magnesium oxide (R3m, no. 160); PET-OMAD-S (machine-learned potential) (remark: without LO-TO splitting); ω_max(Γ): 599 cm-1 [experiment: MgO (rocksalt, Fm-3m): highest zone-centre phonon 401 cm⁻¹ (powder, IR absorption)]